LAK run on Fe3AlH [Pm-3m] finished: computed band gap = 0.0 eV
PBE run on Hf2SnO6 [Immm] finished: formation energy = -2.8 eV per atom
PBEsol run on ZrTi2Cd2Sn2 [Fmmm] (remark: doubtful: it includes the strain energy of another functional's geometry) finished: formation energy = -0.2 eV per atom
PET-OMat-S (machine-learned potential) run on aluminium nitride finished: elastic constant C44 = 110.5 GPa, Poisson's ratio (Hill average) = 0.233, Vickers hardness (empirical estimate) = 18.59 GPa, longitudinal speed of sound in a polycrystal = 10.51 km/s, transverse speed of sound in a polycrystal = 6.202 km/s, elastic Debye temperature = 930.4 K [experimental value: C44 = 118 GPa, Poisson's ratio = 0.24 (ceramic), Vickers hardness = 1200 kgf/mm², or 11.77 GPa (hexagonal), longitudinal speed of sound = 10.92 km/s (single crystal, average of measured single-crystal elastic constants), transverse speed of sound = 6.333 km/s (wurtzite), Debye temperature = 1150 K (wurtzite)]
r²SCAN run on Ga2InBAs4 [Pm], +3.6% biaxial strain in the (001) plane, other dimensions held finished: mean distance to the nearest neighbour = 2.351 Å, shortest distance from B to its first shell of neighbours = 2.142 Å, longest distance from B to its first shell of neighbours = 2.368 Å
PBEsol run on CoNiZnSn [P4mm], +2.4% biaxial strain in the (001) plane, other dimensions held finished: net magnetic moment = 0.2 μB per atom
PBE+D3(BJ) run on TaMoSe4 [P-6m2] finished: volume = 21 Å³ per atom
MACE-MPA-0 (machine-learned potential) run on TaNbP2 [Pmm2], -1% biaxial strain in the (010) plane finished: volume = 15 Å³ per atom
HSE06@PBE run on cubic tripotassium bismuthide finished: computed band gap = 0.8 eV
r²SCAN run on BaAs2V2O8 [R-3] finished: largest spin moment on one atom = 2.490 μB
LAK run on BaPbSn2O6 [P4/mmm] (remark: doubtful) finished: hole mass (harmonic mean over directions) = 1.474 m_e
LDA run on C [Fd-3m], +1.5% biaxial strain in the (001) plane finished: computed smallest direct gap = 5.231 eV [experimental value: unstrained C (diamond, Fd-3m): smallest direct gap = 7.4 eV (298 K)]
PBEsol run on SnSi3O8 [Cmmm], Cmm2 order finished: lattice constant a = 6.222 Å, lattice constant b = 6.040 Å, lattice constant c = 5.673 Å, density = 5.156 g/cm³, mean distance to the nearest neighbour = 1.809 Å
EAM (force field) run on Al [Fm-3m] finished: shear modulus (Hill average) = 25.65 GPa, Young's modulus (Hill average) = 69.06 GPa, elastic constant C11 = 104.6 GPa, elastic constant C12 = 59.97 GPa, elastic constant C44 = 28.15 GPa, Poisson's ratio (Hill average) = 0.346 [experimental value: shear modulus = 26 GPa (fcc), Young's modulus = 70 GPa (bulk), C11 = 108 GPa (fcc), C12 = 61.9 GPa (0 K, adiabatic), C44 = 28 GPa (fcc, single crystal, 300 K, literature measurements), Poisson's ratio = 0.347 (isotropic-solid value)]
r²SCAN run on BaSr2Ti3O9 [P-3m1], +1% biaxial strain in the (0001) plane, other dimensions held finished: energy relative to the unstrained cell = 2.993 meV/atom, mean in-plane stress, positive in tension = 4.312 GPa
PBEsol run on Pd [Fm-3m] finished: density = 12.17 g/cm³, mean distance to the nearest neighbour = 2.738 Å, lattice constant a = 3.873 Å, shortest distance from Pd to another atom = 2.738 Å [experimental value: density = 11.99 g/cm³ (fcc, 293.15 K), a = 3.889 Å (ccp)]
PBE+D3(BJ) run on MgHgSe10 [C2/m] finished: density of states within about 0.4 eV of the Fermi level = 0.401 states/eV per atom
rev-vdW-DF2 run on Mo2S3Se [Pmc21] finished: energy relative to the Pmm2 order = -2.387 meV/atom
r²SCAN run on HfNiGe2 [Pmc21] finished: density of states within about 0.2 eV of the Fermi level = 0.517 states/eV per atom
PET-OMAD-S+D3(BJ) (machine-learned potential) run on BiAsSe2Te [R3m] finished: volume = 25 Å³ per atom
PBE run on TaVSe5 [Pm] (remark: doubtful: it includes the strain energy of another functional's geometry) finished: formation energy = -0.4 eV per atom
PBE run on TaMoC2 [P-3m1], on the lattice of TaNbC2 finished: computed band gap = 0.0 eV
PBE+SOC run on W2Ag [Fmmm], -0.75% uniaxial strain along [100] finished: density of states within about 0.2 eV of the Fermi level = 0.684 states/eV per atom, mean Fermi velocity = 4.678 10⁵ m/s
PBE run on InAl2P2As [P3m1] finished: hole mass (harmonic mean over directions) = 0.219 m_e, shear modulus (Hill average) = 37.71 GPa, Young's modulus (Hill average) = 95.62 GPa, elastic constant C11 = 124.8 GPa, elastic constant C12 = 42.57 GPa
PBE run on GaAl2As3 [Cmcm], at 8 GPa finished: lattice constant a = 4.014 Å, lattice constant b = 22.85 Å, lattice constant c = 5.377 Å, density = 4.694 g/cm³, mean distance to the nearest neighbour = 2.423 Å, shortest distance from Ga to its first shell of neighbours = 2.438 Å
PBE run on ZrNbSiGe [Pmm2] (remark: doubtful: it includes the strain energy of another functional's geometry) finished: formation energy = -0.4 eV per atom
PBE+D4 run on Mg4As2O9 [P-3c1], -3.6% biaxial strain in the (0001) plane finished: mean electron effective mass = 0.41 electron masses
PBEsol run on nickel monoxide [R-3m] finished: shear modulus (Hill average) = 77.28 GPa, Young's modulus (Hill average) = 207.9 GPa, elastic constant C11 = 324.6 GPa, elastic constant C12 = 165.8 GPa, elastic constant C13 = 186.7 GPa, elastic constant C33 = 289.2 GPa [experimental value: shear modulus = 89.5 GPa (trigonal, single crystal, 300 K, Hill average from single-crystal constants, ultrasonic pulse), Young's modulus = 231.9 GPa (single crystal, 298 K, Voigt-Reuss-Hill average of measured pseudocubic elastic constants)]
GFN1-xTB (tight binding) run on CoPtNi2Si4 [Pm], -2% biaxial strain in the (001) plane (remark: doubtful: it relaxed to a cell whose proportions differ from the given one's by over 8%) finished: energy relative to the unstrained cell = 6.275 meV/atom, mean in-plane stress, positive in tension = -3.613 GPa
PET-MAD-S 1.6 (machine-learned potential) run on LiMgAuSn [F-43m] finished: volume = 18 Å³ per atom [experimental value: volume = 16.89 Å³/atom (diffraction)]
optB88-vdW run on KLaTi2O6 [P4/mmm] (remark: doubtful: it includes the strain energy of another functional's geometry) finished: formation energy = -3.4 eV per atom
LDA run on OsFe3B8 [Amm2], on the lattice of OsRu3B8 finished: density of states within about 0.4 eV of the Fermi level = 0.378 states/eV per atom